crystal  symmetry  functional  E_f [eV atom⁻¹]  experiment
Gd5Y3O12  I212121  r2SCAN+rVV10  -3.83  -
tetragonal GaNdSi  I41md, no. 109  r2SCAN+rVV10  -0.82  -
rhombohedral Pt2IrSc4  R-3m, no. 166  DFT-r2SCAN  -1.17  -
orthorhombic copper zinc silicon sulfide  -  r2SCAN+rVV10  -0.68  -
monoclinic In2Mg2Te5  C2, no. 5  DFT-r2SCAN  -0.71  -
cuspidine-type Ga2Gd4O9  -  DFT-r2SCAN  -3.19  -
monoclinic Ti7Pb16SiO32  Cm, no. 8  r2SCANh  -2.06  -
monoclinic W2Y5O12  C2/m, no. 12  r2SCAN+rVV10  -3.42  -
monoclinic TaAlSrO5  C2/c, no. 15  DFT-r2SCAN  -3.32  -
orthorhombic thallium cadmium chloride  Pnma, no. 62  HSE06+D3  -1.28  -
Ca4MgO5  I4  r2SCAN+rVV10  -3.16  -
monoclinic Sn3Ba2O8  C2/m, no. 12  DFT-HSE06  -2.11  -
monoclinic cobalt metaborate  C2/c, no. 15  r2SCANh  -2.27  -
orthorhombic Ga2PtLa  Cmcm, no. 63  DFT-r2SCAN  -0.97  -
trigonal Ru5CdSr18Na6O36  P-3, no. 147  DFT-r2SCAN  -2.37  -
orthorhombic MnZrB4  Pbam, no. 55  revTPSS  -0.80  -
Sc3VO6  R-3  r2SCAN+rVV10  -3.60  -
tetragonal Co2LaAs2  I4/mmm, no. 139  DFT-PBEsol  -0.80  -
Hf15NbO32  P1  DFT-r2SCAN  -3.73  -
tetragonal SnLaO  P4/nmm, no. 129  rev-vdW-DF2  -2.30  -
tetragonal SnMnZnO4  P4122, no. 91  r2SCAN+U  -1.90  -
orthorhombic FeUB4  Pbam, no. 55  r2SCAN+rVV10  -0.50  -
NdBO3  P-1  r2SCAN+rVV10  -3.34  -
Pb2CdTeO6  P21/c  DFT-HSE06  -1.07  -
Ba6Fe8S15  I4/m  r2SCAN+rVV10  -1.40  -
HfTa2C3  Immm  DFT-r2SCAN  -0.85  -
CaPdBi  Pnma  DFT-r2SCAN  -0.82  -
tetragonal Sc5Se4  I4/m, no. 87  DFT-r2SCAN  -1.51  -
tetragonal MgRbP  P4/nmm, no. 129  DFT-HSE06  -0.71  -
elpasolite-type N2H8NaAlF6  -  DFT-r2SCAN  -1.84  -
orthorhombic WYC2  Pnma, no. 62  DFT-PBEsol  -0.35  -
zinc blende indium phosphide  -  DFT-PBEsol  -0.21  formation enthalpy = -75 kJ/mol (298 K, thermochemical tables)